Crystal & Space group & System & Method & Maximum local spin moment [Bohr magnetons] & experiment \\
\hline
Ir3CrO6 & Cmmm & - & PBE+U & 3.750 & - \\
Pb4AlRuTa2O12 & I4/mmm & - & r2SCAN & 0.622 & - \\
rhombohedral LiNi$_{6}$Si$_{4}$ & R$\bar{3}$m & - & PBE & 0.000 & - \\
orthorhombic Fe$_{5}$Co$_{8}$C$_{4}$ & Cmmm & - & PBE & 2.860 & - \\
LiFeRhF6 & P42nm & - & PBE+U & 3.790 & - \\
orthorhombic RuTiO$_{4}$ & Cmmm & - & HSE06 & 1.217 & - \\
Tl2PdFeF7 & Imma & - & PBE+U & 4.370 & - \\
MnS & Cmc21 & +1% uniaxial strain along [001] & vdW-DF-cx & 4.081 & unstrained MnS (Fm-3m): ordered moment = 4.54 μB (powder, for Mn, 4.2 K, neutron diffraction) \\